Q: What does PET-OMat-S (machine-learned potential) give for Cd₄MnSe₄Te [I4̄, No. 82]?
A: The ΔHf is -0.55 eV/atom.

Q: What does DFT-PBEsol give for Ge5SSe3Te [R3m]?
A: The volume is 22.2 Å³ per atom.

Task: estimate the DFT-PBEsol result for Ca2Au5Al2 [P4/mmm] (+0.5% biaxial strain in the (100) plane).
Answer: energy relative to the unstrained structure 0.360 meV atom⁻¹ and average of the two in-plane principal stresses (tension taken as positive) 0.468 GPa

Task: estimate the rev-vdW-DF2 result for CrPdSe₄ [P2/m, No. 10] (ferromagnetic (010) sheets with alternating magnetization).
Answer: volume 20.1 Å³ per atom

Task: estimate the r2SCAN+D3(BJ) result for CuFO [C2/m, No. 12] (remark: doubtful).
Answer: near-Fermi-level density of states (DOS, window half-width ≈ 0.2 eV) 0.247 states/eV per atom and spin polarization ratio near the Fermi energy -99.25 %

Q: What does PET-OMat-S (machine-learned potential) give for AlAs₃Ga₃N [Pmm2, No. 25]?
A: The ΔHf is -0.29 eV/atom.

Task: estimate the rev-vdW-DF2 result for WZrSe4 [Cmm2].
Answer: ΔHf -0.79 eV/atom

Q: What does DFT-PBEsol give for AuWZr₂ [P4/mmm, No. 123]?
A: The frequency of the lowest Γ-point optical mode (negative values denote imaginary frequencies) is 96.98 cm-1.

Task: estimate the DFT-r2SCAN result for Ba₄I₂PtSe [P2/m, No. 10].
Answer: near-Fermi-level density of states (DOS, window half-width ≈ 0.2 eV) 0.646 states/eV per atom

Q: What does DFT (LDA) give for Br₂Cu [Pa3̄, No. 205] (remark: doubtful)?
A: The largest single-site spin moment (m_max) is 0.000 μB.
Experiment gives Br2Cu (C2/m) an ordered moment of 0.39 μB (for Cu, 1.8 K, neutron powder diffraction).

Task: estimate the BEEF-vdW result for V₃W₂ [C2/m, No. 12].
Answer: volume 14.5 Å³ per atom

Task: estimate the DFT-PBEsol result for BaGa₂InZn [I4̄m2, No. 119].
Answer: near-Fermi-level density of states (DOS, window half-width ≈ 0.2 eV) 0.311 states/eV per atom

Task: estimate the optB86b-vdW result for N₅OV₆ [I4/mmm, No. 139].
Answer: near-Fermi-level density of states (DOS, window half-width ≈ 0.4 eV) 0.755 states/eV per atom

Task: estimate the evGW0@PBEsol result for Ge₂N₄Si [I4̄2d, No. 122].
Answer: photon energy at which the absorption coefficient reaches 10 μm⁻¹ 6.035 eV, R(589 nm) 12.88 %, real refractive index (589 nm) 2.119, extinction coefficient k at 589 nm 0.000, real refractive index (193 nm) 2.588 and extinction coefficient k at 193 nm 0.212

Q: What does DFT-r2SCAN give for I₂MgO₂Sr₂ [C2/m, No. 12] (+2% equibiaxial strain in (001))?
A: The energy relative to the unstrained structure is 5.322 meV atom⁻¹ and the average of the two in-plane principal stresses (tension taken as positive) is 1.695 GPa.

Q: What does DFT-r2SCAN give for BiC₃Ti₄ [R3̄m, No. 166]?
A: The ΔHf is -0.82 eV/atom.